Calculated properties

[r2SCAN] GaMoO4F (space group P4/nmm): volume = 13.1 Å³ per atom
[PET-OMat-S (machine-learned potential)] Y₈CoIr₃Pd₂ (space group Pm): volume = 22.8 Å³ per atom
[r2SCAN+SOC] Au₆Ag₂Ge (space group Cmmm): volume = 17.8 Å³ per atom
[PET-MAD-S 1.6 (machine-learned potential)] CdSnSb2 (space group I-42d): volume = 34.9 Å³ per atom
[SevenNet-l3i5+D3(BJ) (machine-learned potential)] indium monotelluride (InTe) (space group R3̄m): volume = 35.2 Å³ per atom [experiment: InTe (Fm-3m): volume 29.22 Å³/atom (diffraction)]
[HSE06+D3] InSiTe₃ (space group C2/m): volume = 31.9 Å³ per atom
[MACE-MPA-0 (machine-learned potential)] WNi3Zn2 (space group P4/mmm): volume = 12.5 Å³ per atom
[r2SCAN] MoIr₅Al₄ (space group P4/mmm): volume = 13.7 Å³ per atom
[PBEsol] CuSnSb (space group P3m1): volume = 22.4 Å³ per atom
[r2SCAN] Zr₂Pd₃NiAl₂ (space group P3m1): volume = 16.5 Å³ per atom
[LDA] InAl₅As₆ (space group Pm): volume = 23.1 Å³ per atom
[PBEsol] TaV₃Pt₁₂ (space group Fmm2): volume = 14.7 Å³ per atom
[SevenNet-l3i5 (machine-learned potential)] dysprosium vanadate (DyVO₄) (space group I4₁/amd): volume = 13.8 Å³ per atom [experiment: volume 13.42 Å³/atom (diffraction)]
[SevenNet-l3i5 (machine-learned potential)] Ni3Ag5 (space group Cmmm): volume = 15.4 Å³ per atom
[rVV10] W2SeTe3 (space group P2/m): volume = 25.3 Å³ per atom
[r2SCAN] Cd₂Hg₂Te₃S (space group P1): volume = 32.8 Å³ per atom
[PET-MAD-S 1.6 (machine-learned potential)] Fr₄Na₃LiTe₄ (space group I4̄2m): volume = 40.3 Å³ per atom
[r2SCAN+D3(BJ)] TaSn3S8 (space group C2/m): volume = 22.5 Å³ per atom
[MACE-MPA-0 (machine-learned potential)] SnPtO₄ (space group Cmmm): volume = 12.0 Å³ per atom
[MS2] Sr₂FeRuO₆ (space group Fm3̄m): volume = 12.1 Å³ per atom
[r2SCAN] Cu3Sn (space group P63/mmc): volume = 14.1 Å³ per atom [experiment: Cu3Sn (Cmcm): volume 14.29 Å³/atom (293 K, diffraction)]
[r2SCAN] KGdTe₂ (space group R3̄m): volume = 36.3 Å³ per atom [experiment: volume 35.66 Å³/atom (diffraction)]
[PBEsol] Hf₃Zr₃GaBi₂ (space group P6̄2m): volume = 21.7 Å³ per atom
[PBEsol+D3(BJ)] BaCuAgO₂ (space group C2/c): volume = 16.4 Å³ per atom